Computed values

* Al1 Cu1 Sb2 Zn1 (space group Pmmm, orthorhombic): r²SCAN energy of formation 0.25 eV/atom
* CCTO (CaCu3Ti4O12): GGA-PBE (remark: doubtful: the gap is so narrow that the bands may be crossed or inverted) calculated band gap 0.09 eV; vs experimental value: band gap 1.6 eV (powder, optical absorption at room temperature)
* Hg2 Mg1 S1 Te2 (space group Imm2, orthorhombic), +1% uniaxial strain along [100]: DFT-LDA volume 29.4 Å³/atom
* C1 Ca2 La1 P1 (space group P4mm, tetragonal): PBEsol+SOC density of states within about 0.2 eV of the Fermi level 0.087 states/eV per atom